First-principles data

Experiment gives K2SnCl6 (Fm-3m) a formation enthalpy of -1482 kJ/mol (powder, 298 K, experimental value quoted from the HSC Chemistry 8 database). Within SCAN, cubic potassium chlorostannate in Fm-3m (remark: doubtful: it includes the strain energy of another functional's geometry) is found to have an energy of formation of -1.7 eV/atom. orthorhombic silicon(IV) selenide was studied in PBE+D3(BJ), where its mean electron mass equals 0.58 m_e. CoPtCu in P3m1 was studied in EAM (force field), where its volume equals 12 Å³/atom. A 2D slab of hafnium(IV) telluride (lattice parameters set to VTe$_{2}$ values) was studied in PBEsol (remark: doubtful), where its density of states within about 0.2 eV of the Fermi level equals 0.599 states/eV per atom. Within PBE, Cd$_{2}$Bi in P6$_{3}$/mmc is found to have a density of states within about 0.2 eV of the Fermi level of 0.465 states/eV per atom. KMgSb in P4/nmm (-3% biaxial strain in the (110) plane) was studied in r2SCAN+D4 (remark: doubtful), where its hole mass (harmonic mean over directions) equals 0.575 m_e. In the lab, SnTe (Fm-3m) shows a volume of 31.55 Å³/atom (diffraction). Within rev-vdW-DF2, SnTe in R-3m is found to have a volume of 34 Å³/atom. In the lab, unstrained ZnGeN2 (beta-NaFeO2-type orthorhombic, Pna21) shows a band gap of 3.4 eV (powder, UV-vis diffuse reflectance). Within PBE, β-NaFeO2-type zinc germanium dinitride (under biaxial strain of +1% in the (001) plane) is found to have a calculated band gap of 1.6 eV. Within PBEsol, K$_{3}$Na$_{3}$Cu$_{6}$As$_{4}$ in Cm is found to have a volume of 22 Å³/atom. Co2Ni2SiGe in Pm was studied in PBEsol, where its density of states within about 0.4 eV of the Fermi level equals 0.749 states/eV per atom. AlBNSb in P-6m2 was studied in PBE+D3(BJ), where its shear modulus (Hill average) equals 31.58 GPa, its Young's modulus (Hill average) equals 82.40 GPa, its elastic constant C11 equals 307.3 GPa, its elastic constant C12 equals 134.5 GPa, its elastic constant C13 equals 7.95 GPa and its elastic constant C33 equals 38.37 GPa. As measured, MgBe2N2 (P-3m1) has a volume of 7.70 Å³/atom (diffraction). MgBe$_{2}$N$_{2}$ in P-3m1 was studied in PET-MAD-S 1.6 (machine-learned potential), where its volume equals 8 Å³/atom.